PbCaH4 in P-6m2, no. 187 / PET-OMat-S (machine-learned potential) / formation energy from the elements: 0.0 eV per atom
TiSnO2Se in Pmm2, no. 25, lattice parameters set to SnTiO2S values / LDA / calculated band gap: 0.0 eV
Sr2H3I in P-3m1, -2% uniaxial strain along [1-100] / PBE / hole effective mass (harmonic mean over directions): 0.331 mₑ / strain energy: 1.312 meV/atom / σ_uniaxial (tensile > 0): -1.013 GPa
ordered In0.25Ga0.75N in P3m1, no. 156 / PBE / mean atomic volume: 13 Å³ per atom
inverse spinel magnesium orthostannate in Imma, no. 74 / PET-OMat-S (machine-learned potential) / mean atomic volume: 12 Å³ per atom
tantalum diselenide (TaSe2), isolated sheet, -2% in-plane uniaxial strain perpendicular to the shortest lattice vector / PBE / electron work function: 5.4 eV
C14 Laves phase TiFe2 in P63/mmc, -2.4% biaxial strain in the (0001) plane / LDA (remark: doubtful) / max. atomic spin moment ms: 0.359 Bohr magnetons [expt.: TiFe2 (P63/mmc): ordered moment 1.4 μB (for Fe, the largest, on the 6h site, at 4 K)]
TiSiO4 in P-3m1 / PBEsol / hole effective mass (harmonic mean over directions): 1.127 mₑ
Ga7P6As in R3m / PET-MAD-S 1.6 (machine-learned potential) (remark: without LO-TO splitting) / ω_max(Γ): 382 cm^-1
Cd3BeS2Se2 in P3m1, no. 156, +0.5% biaxial strain parallel to (11-20) / PW91 / hole effective mass (harmonic mean over directions): 0.369 mₑ
ZrGeSi2O8 in C2/m / r²SCAN / minimum first-shell coordination distance d_min of O: 1.759 angstrom / largest O–ligand distance in the first coordination shell: 2.041 angstrom
TiSnPb2O6 in Fm-3m, no. 225 / PBEsol+U / mean atomic volume: 13 Å³ per atom
NbInSr2O6 in Amm2, no. 38 / PBE / calculated minimum direct band gap: 3.128 eV
wurtzite lithium bromide / PBE+D3(BJ) / mean atomic volume: 25 Å³ per atom [expt.: LiBr (Fm-3m): volume 20.81 Å³/atom (diffraction)]
HfMoSi in Pnma, +1.5% biaxial strain in the (001) plane / LDA (remark: doubtful: the average over energy may be far from the value at the Fermi level itself, and can even change the other way) / N(E) within ~0.4 eV of EF: 0.439 states/eV per atom
InBNSb in P3m1, no. 156 / revTPSS / N(E) within ~0.2 eV of EF: 0.139 states/eV per atom
MgGaInO4 in R3m, no. 160 / PBE / mean atomic volume: 12 Å³ per atom
BiInCu6 in Pmm2, no. 25, +3.6% biaxial strain parallel to (001) / PBE+SOC / N(E) within ~0.2 eV of EF: 0.301 states/eV per atom
ZnSn2O3 in C2/m, no. 12, +2% biaxial strain parallel to (001) / PBEsol / calculated band gap: 1.3 eV
Al11NiTa4 in C222, no. 21, -1% biaxial strain parallel to (001) / PBE / N(E) within ~0.4 eV of EF: 0.367 states/eV per atom
hexagonal Ag2O in P-3m1, +1.5% biaxial strain in the (0001) plane / r²SCAN (remark: without LO-TO splitting) / ω_max(Γ): 319 cm^-1 [expt.: unstrained Ag2O (Pn-3m): highest zone-centre phonon 540 cm⁻¹ (powder, 300 K, far-infrared absorption)]
Na2SbNbO6 in P4/mmm, no. 123 / PBEsol / theoretical density: 4.859 g/cm^3 / average nearest-neighbour interatomic distance: 2.129 angstrom / unit-cell edge length a: 3.942 angstrom / unit-cell parameter c: 7.845 angstrom / average distance from the Na site to its 12 nearest neighbors: 2.783 angstrom
NaInO in P4/mmm, no. 123 / LDA / N(E) within ~0.4 eV of EF: 0.218 states/eV per atom
ordered GaSe0.625S0.375 in P3m1, no. 156 / PBE+D3(BJ) / mean atomic volume: 23 Å³ per atom